Crystal & Space group & System & Functional & Computed smallest direct gap [eV] & lab value \\
\hline
InGa4N5 & I-4m2 & - & HSE06 & 2.201 & InGa4N5 (alloy, P63mc): band gap = 2.66 eV (film, 45 nm, band-edge photoluminescence peak) \\
Na5Cl3I2 & C2/m & -0.5% biaxial strain in the (001) plane & PBE & 3.514 & - \\